## intermetallic Zr4NbNi5Sn5 (R3m), Cd_Sn (site 5 of 5), on 1 of 15 sublattice sites
DFT-r2SCAN results
electronic DOS in a window of about ±0.4 eV centered on the Fermi energy: 0.244 states/eV per atom

## GdCuO2 (R-3m), (11-20) surface, 7.2 Å film
DFT-r2SCAN results
CBM depth below vacuum: 1.68 eV

## InNiLa3SbS6 (P1), close dopant pair
DFT-r2SCAN results
remark: not the ground state; doubtful: the reference from which the result counts may be unsound
binding energy Eb of the defect pair (negative for attraction): -2.469 eV

## TaNbMo2S8 (tantalum niobium molybdenum sulfide) (Pmm2), neutral V_Mo (site 1 of 2), 24-atom supercell, referenced to the pure elements
rVV10 results
energy of formation: 5.96 eV

## VLi3OF5 (P1), neutral Vac_F (site 3 of 5), 30-atom supercell, referenced to the pure elements
DFT-HSE06 results
remark: doubtful: it includes the strain energy of another functional's geometry
energy of formation: 5.14 eV

## Ag2CdSiS4 (Pmn21), Na substituting for Cd, 1 in 4
DFT-HSE06 results
calculated max. energy gap near EF: 2.237 eV
calculated HOMO-LUMO energy gap ΔEHL: 0.000 eV
measured: undoped Ag2CdSiS4 (Pmn21): band gap = 2.56 eV (powder, diffuse reflectance)

## Y2RhSi2 (yttrium rhodium silicide), (100)-oriented slab, thickness: approx. 13 Å, indexing: ordered cell, substitution: Sc for outermost Y
DFT-PBEsol results
electronic DOS in a window of about ±0.2 eV centered on the Fermi energy: 0.684 states/eV per atom

## GeI2 (R-3m), freestanding sheet, 1L
rVV10 results
average electron effective mass: 0.23 m_e